Calculated properties

According to SCAN, ZnLa$_3$O (Pm$\bar{3}$m, No. 221) (remark: doubtful) has a density of states within about 0.2 eV of the Fermi level of 0.590 states/eV per atom.
At the MS1 level, Mg2PtPd (P4/mmm) shows a formation energy of -0.83 eV per atom.
At the r2SCAN level, RbAg$_3$Te$_2$ (P$\bar{3}$m1, No. 164) ((0001) biaxial strain, ε = +0.8%) shows a static dielectric constant of 7.0.
According to r2SCAN, Sn$_5$Ge$_2$Si$_3$ (Imm2, No. 44) ((100) biaxial strain, ε = -0.8%) has a longest distance from Si to its first shell of neighbours of 2.603 Å and a strain normal to the (100) plane of 0.600 %.
As measured, MoCo2B4 (Immm) has a volume of 8.34 Å³/atom (diffraction). According to r2SCAN, MoCo$_2$B$_4$ (Immm, No. 71) has a volume of 8.1 Å³ per atom.
At the PBEsol level, AuPbBi (F$\bar{4}$3m, No. 216) shows a volume of 27.8 Å³ per atom.
According to HSE06, GaAl2N2As (I-4m2) (remark: doubtful: it includes the strain energy of another functional's geometry) has a formation energy of -0.56 eV per atom.
At the OFR2 level, ScInSe$_2$O$_6$F$_2$ (Pm, No. 6) (remark: doubtful) shows a mean electron effective mass of 0.97 electron masses.